{"compound": "Ti6CoCu", "space_group": "P-6m2", "method": "GGA-PBE", "volume [Å³/atom]": 15}
{"compound": "wurtzite MgO", "space_group": "P6_3mc", "method": "GGA-PBE", "volume [Å³/atom]": 12, "lab value": "MgO (Fm-3m): volume = 9.34 Å³/atom (296 K, diffraction)"}
{"compound": "wurtzite AlN", "method": "PW91", "volume [Å³/atom]": 11, "lab value": "volume = 10.43 Å³/atom (diffraction)"}
{"compound": "SnSrRb2IBr5", "space_group": "Pmmm", "system": "under an applied pressure of 2 GPa", "method": "PET-MAD-S 1.6+D3(BJ) (machine-learned potential)", "volume [Å³/atom]": 38}
{"compound": "zinc-blende CdS", "space_group": "F-43m", "system": "(110) in-plane biaxial strain of +1.5%", "method": "Stillinger-Weber (force field)", "volume [Å³/atom]": 25, "lab value": "unstrained CdS (F-43m): volume = 24.81 Å³/atom (diffraction)"}
{"compound": "ordered Al0.25In0.75N", "space_group": "P-43m", "method": "PET-MAD-S 1.6 (machine-learned potential)", "volume [Å³/atom]": 14}
{"compound": "anatase TiO2", "space_group": "I41/amd", "system": "+1% biaxial strain in the (001) plane", "method": "GGA-PBEsol", "volume [Å³/atom]": 11, "lab value": "unstrained TiO2 (I41/amd): volume = 11.37 Å³/atom (298 K, diffraction)"}
{"compound": "stannite Cu2HgSiTe4", "space_group": "I-42m", "system": "-2.4% biaxial strain in the (001) plane", "method": "GGA-PBEsol", "volume [Å³/atom]": 27}